Computed values

When the (110) facet of tetragonal Sr₃BeN₂O [P4/mmm, No. 123] (t_film = 7.9 Å) is calculated with DFT-HSE06, the calculated smallest direct gap is 1.764 eV.
When the (010) facet of orthorhombic InGa₂P₂Sb [Imm2, No. 44] (t_film = 10.3 Å) is calculated with DFT-HSE06, the calculated smallest direct gap is 0.932 eV.
We ran DFT-r2SCAN on the (111) facet of vacancy-ordered double perovskite cesium hexabromotellurate(IV) (t_film = 6.3 Å) and found that its calculated smallest direct gap is 2.711 eV.
When the (100) facet of tetragonal In₂GaAsSb₂ [I4̄m2, No. 119] (t_film = 11.0 Å) is calculated with HISS+SOC, the calculated smallest direct gap is 1.142 eV.
When monoclinic W₂Mo₃S₉Se [Cm, No. 8] is calculated with HSE06+D3(BJ), the calculated smallest direct gap is 2.143 eV and the hole mass (harmonic mean over directions) is 0.667 m_e.
As measured, GaAl2N3 (alloy, P63mc) has a band gap of 4.87 eV (film, optical transmittance and reflectance). We ran DFT-HSE06 on the (010) facet of monoclinic GaAl₂N₃ [Cc, No. 9] (t_film = 4.7 Å) and found that its calculated smallest direct gap is 2.773 eV.
When the (001) facet of monoclinic K₂HgCl₄ [C2/m, No. 12] (t_film = 13.8 Å) is calculated with DFT-HSE06, the calculated smallest direct gap is 4.250 eV.
We ran DFT-HSE06 on the (010) facet of monoclinic Ba₂HgO₂Br₂ [C2/m, No. 12] (t_film = 6.4 Å) and found that its calculated smallest direct gap is 4.234 eV.
We ran DFT-PBEsol on the (010) facet of orthorhombic ordered SnS₀.₅Te₀.₅ [Pmc2₁, No. 26] (t_film = 9.2 Å) (remark: doubtful: the cells may differ in a second way, such as a distortion that only some of them made, so their differences needn't come from the stated change) and found that its calculated smallest direct gap is 0.611 eV.
When the (010) facet of monoclinic SnGe₃Se₃Te [Cm, No. 8] (t_film = 8.1 Å) is calculated with DFT-HSE06, the calculated smallest direct gap is 1.520 eV.
When the (0001) facet of trigonal bismuth(III) fluoride [P3̄c1, No. 165] (t_film = 7.2 Å) is calculated with HLE16, the calculated smallest direct gap is 5.965 eV.
When a sheet of InSbO3 [R-3] (1 layer) is calculated with HSE06+D3(BJ), the calculated smallest direct gap is 4.690 eV.
When bulk PbSe0.5Te0.5 (alloy, Fm-3m) is measured, the band gap is 0.3 eV (300 K, optical gap). When the (110) facet of monoclinic ordered PbSe₀.₅Te₀.₅ [P2/m, No. 10] (t_film = 3.8 Å) is calculated with DFT-r2SCAN, the calculated smallest direct gap is 0.620 eV.
We ran HISS on the (010) facet of monoclinic In₃Ga₂P₄Sb [Cm, No. 8] (t_film = 4.1 Å) and found that its calculated smallest direct gap is 2.583 eV.
When bulk KBr (NaCl structure, Fm-3m) is measured, the band gap is 7.5 eV (approximate value). When the (001) surface of rock-salt KBr [Fm-3m] (16.4 Å film) is calculated with GW (G₀W₀@r2SCAN) (remark: doubtful), the calculated smallest direct gap is 7.415 eV.
When the (010) facet of orthorhombic ordered Cd₀.₆Hg₀.₄S [Imm2, No. 44] (t_film = 10.3 Å) is calculated with DFT-HSE06, the calculated smallest direct gap is 2.167 eV.
When orthorhombic ordered Ga₀.₅Al₀.₅Sb [Pmn2₁, No. 31] is calculated with rev-vdW-DF2, the calculated smallest direct gap is 0.423 eV.
We ran DFT-r2SCAN on tetragonal ordered In₀.₈Al₀.₂N [I4̄m2, No. 119] and found that its calculated smallest direct gap is 0.395 eV.
When monoclinic Ca₂PbSnO₆ [P2₁/c, No. 14] is calculated with DFT-HSE06, the calculated smallest direct gap is 2.804 eV.
We ran HISS on the (100) facet of orthorhombic Cd₂HgTe₃ [Pmn2₁, No. 31] (t_film = 4.6 Å) and found that its calculated smallest direct gap is 2.689 eV.
When trigonal Hf₂TiSe₆ [P3̄1m, No. 162] is calculated with HSE06+D3, the calculated smallest direct gap is 1.422 eV.
When the (010) facet of orthorhombic CuFe₂S₃ [Pnma, No. 62] (t_film = 4.8 Å) is calculated with HISS (remark: doubtful), the calculated smallest direct gap is 0.643 eV.
When a two-dimensional structure of triclinic NbSe₂Cl₂ [P1̄, No. 2] (thickness 1 layer) is calculated with HSE06+D3, the calculated smallest direct gap is 2.169 eV.
When the (110) facet of tetragonal ordered Sn₀.₂₅Ge₀.₇₅ [I4̄2d, No. 122] (4.2 Å layer with hydrogen surface passivation) is calculated with DFT-PBEsol, the calculated smallest direct gap is 1.944 eV.
We ran r2SCAN+rVV10 on the (010) facet of monoclinic Pb₂Sn₂SeTe₃ [C2/m, No. 12] (t_film = 11.1 Å) and found that its calculated smallest direct gap is 0.195 eV.
When the (10-10) surface of InGeO3 [P-31m] (13.9 Å film) is calculated with DFT (LDA), the calculated smallest direct gap is 1.096 eV.
We ran HISS on a (010)-cut slab of ordered Mg₀.₅Cd₀.₅S (approximately 13 Å thick) and found that its calculated smallest direct gap is 2.778 eV.
When the (100) surface of Na3LiWO5 [P-1] (10.4 Å film) is calculated with DFT-HSE06, the calculated smallest direct gap is 3.590 eV.
In the lab, bulk AgCl (phase not stated) shows a smallest direct gap of 5.46 eV (4.2 K, exciton peak plus binding energy, optical absorption). We ran DFT-PBEsol on the (112̄0) facet of rhombohedral silver monochloride [R3m, No. 160] (t_film = 4.2 Å) and found that its calculated smallest direct gap is 2.141 eV.
We ran HISS on the (010) surface of SrLaO4 [Cm] (8.1 Å film) (remark: doubtful) and found that its calculated smallest direct gap is 0.245 eV.
When the (010) facet of monoclinic Cs₂SnZn₂Te₄ [C2/m, No. 12] (t_film = 6.7 Å) is calculated with N12-SX, the calculated smallest direct gap is 1.776 eV.
We ran DFT-HSE06 on the (001) facet of triclinic InSeO₃F [P1̄, No. 2] (t_film = 6.5 Å) and found that its calculated smallest direct gap is 5.198 eV.